First-principles data

- ScSb3Se3Te3 in R3m: PBE+D3(BJ) mass density 6.068 g/cm3, mean nearest-neighbour (NN) spacing 2.876 angstrom, a 4.095 angstrom, c-axis lattice parameter 58.22 angstrom, Sc-site bond length averaged over the 6 nearest neighbours 2.916 angstrom
- ordered Hf$_{0.25}$Ti$_{0.75}$N in R-3m: SCAN density of states N(E) averaged over approximately E$_F$ ± 0.2 eV 0.379 states/eV per atom
- Y$_2$Mn$_2$O$_7$ in Fd-3m, magnetic ordering: ferromagnetic: PBEsol theoretical bandgap 1.15 eV
- ordered Sn$_{0.5}$Si$_{0.5}$O$_2$ in P2: LAK hole effective mass (harmonic mean over directions) 6.088 mₑ
- wurtzite AlSb, -2.25% strain applied along the [0001] axis: revPBE+D3(BJ) theoretical smallest valence-to-conduction band gap at the same k-point 0.936 eV [lab value: unstrained AlSb (F-43m): smallest direct gap 2.3 eV]
- HgZnSSe in R3m: PET-OMAD-S (machine-learned potential) incompressibility 59 GPa
- RuCuAl$_{12}$ in Amm2, at a pressure of 5 GPa: PBEsol density of states N(E) averaged over approximately E$_F$ ± 0.4 eV 0.401 states/eV per atom
- Co$_6$HfZr$_2$Si$_6$ in C2/m, -0.75% strain applied along the [100] axis: PBE density of states N(E) averaged over approximately E$_F$ ± 0.4 eV 0.593 states/eV per atom, energy relative to the unstrained structure 0.680 meV/atom, σ (uniaxial, tension positive) -2.000 GPa
- Cd3PbTe4 in Amm2: AM05 volume per atom 38.0 Å³/atom
- MgCd$_2$STe$_2$ in Imm2, under biaxial strain of +3% in the (100) plane: HSE06@PBE theoretical smallest valence-to-conduction band gap at the same k-point 1.204 eV
- Sr$_2$CoGa$_3$ in P6$_3$/mmc: PBE largest atomic spin magnetic moment 0.790 μB
- LaYTi$_2$O$_6$ in P4/mmm: MS2 theoretical bandgap 0.00 eV